Computed values

[r²SCAN] Ag2In2SeS3 (C2), +1.5% biaxial strain in the (001) plane, other dimensions held (remark: without LO-TO splitting): maximum zone-center phonon frequency (no LO-TO splitting) = 305 cm⁻¹
[HSE] rhombohedral BiSb (#160): highest phonon frequency at q = 0 for the cell used in the calculation = 142.3 cm⁻¹, mixing enthalpy (reference states: Bi and Sb, both in space group R-3m) = -7.222 meV/atom
[HSE] TaMoSe2Te2 (P3m1), +1.6% biaxial strain in the (0001) plane, other dimensions held: computed band gap E_g = 0.00 eV
[r²SCAN] NaHSeO4 (I-4): atomic volume = 11.8 Å3/atom [experiment: NaHSeO4 (P21/c): volume = 13.01 Å³/atom (diffraction)]
[LDA] V2MoN3 (R32): formation energy from the elements = -1.59 eV per atom
[optB88-vdW] SrCaO2 (I41/amd): Hill-averaged shear modulus G_H = 69.52 GPa, VRH-averaged elastic modulus E = 170.1 GPa, C11 = 201.8 GPa, C12 = 49.68 GPa, C13 = 52.33 GPa
[GGA-PBEsol] trigonal Mo2Fe (#164), at 2.5 GPa: frequency of the lowest Γ-point optical mode (negative values denote imaginary frequencies) = 135.9 cm⁻¹
[HSEsol] tetragonal Ba4PBiO (#107): Debye temperature derived from elastic moduli = 191.7 K
[GGA-PBEsol] tetragonal EuNiZnAl2 (#107): C13 = 67.53 GPa, C33 = 114.7 GPa, C44 = 47.25 GPa, maximum local spin moment = 6.655 Bohr magnetons, isotropic Poisson ratio (VRH) = 0.311, longitudinal sound speed in the polycrystalline material = 4.571 km s⁻¹
[HSE] cubic ZrFe4Au (#216), -1.5% equibiaxial strain in (001): magnetic moment = 1.68 Bohr magnetons per atom
[MACE-MPA-0 (machine-learned potential)] rhombohedral Li2AgInCl6 (#146): atomic volume = 22.7 Å3/atom
[LDA] tetragonal Cs4NaLi3Se4 (#121): m_h* (harmonic average over directions) = 0.908 m_0, CsNaSe–CsLiSe mixing energy (P4/nmm endmembers as reference) = 10.13 meV/atom
[optPBE-vdW] Zr3S5Te (P3m1): formation energy from the elements = -1.60 eV per atom
[GGA-PBEsol] monoclinic Ag3NbS2TeSe (#8), -1% equibiaxial strain in (001): frequency of the lowest Γ-point optical mode (negative values denote imaginary frequencies) = 43.73 cm⁻¹, ε_∞ (isotropic average) = 6.418, mean long-wavelength refractive index = 2.533
[r²SCAN] cubic Au4In7Pd (#215): electronic DOS in a window of about ±0.4 eV centered on the Fermi energy = 0.394 states/eV per atom
[GGA-PBEsol] CdHg6S7 (R3m): frequency of the lowest Γ-point optical mode (negative values denote imaginary frequencies) = 15.94 cm⁻¹